Computed values

DFT (PBE) gives CaCo2Ag3 (P6/mmm) a V/N of 18.4 Å3/atom.
PET-OMat-S (machine-learned potential) gives TiSiO4 (Cmmm) a V/N of 9.4 Å3/atom.
DFT (PBE) predicts that orthorhombic Cd4HgSe2Te3 (Imm2) has a V/N of 34.2 Å3/atom.
DFT (PBEsol) predicts that chalcopyrite CuAlTe2 has a V/N of 26.9 Å3/atom.
GFN1-xTB (tight binding) gives ZrWS2 (Pmm2) (-1% uniaxial strain along [010]) (remark: doubtful: it relaxed to a cell whose proportions differ from the given one's by over 8%) a V/N of 18.3 Å3/atom.
Experiment gives CoP (Pnma) a volume of 11.66 Å³/atom (diffraction). DFT (PBEsol) gives CoP (P63/mmc) a V/N of 11.6 Å3/atom.
r2SCAN+D3(BJ) predicts that CuBiPCl (P3m1) has a V/N of 21.4 Å3/atom.
DFT (PBEsol) predicts that CeLaRu4 (F-43m) has a V/N of 17.7 Å3/atom.
SevenNet-0+D3(BJ) (machine-learned potential) gives monoclinic La4S5O (Cm) (under biaxial strain of -3.6% in the (001) plane) a V/N of 24.3 Å3/atom.
PBE+D3(BJ) predicts that W2MoNbSe8 (P3m1) (at 4 GPa) has a V/N of 18.8 Å3/atom.
DFT (PBEsol) predicts that trigonal Zn3SSe2 (P3m1) has a V/N of 21.3 Å3/atom.
DFT-LDA gives InGaS2 (R3m) (-1% biaxial strain in the (0001) plane) a V/N of 22.4 Å3/atom.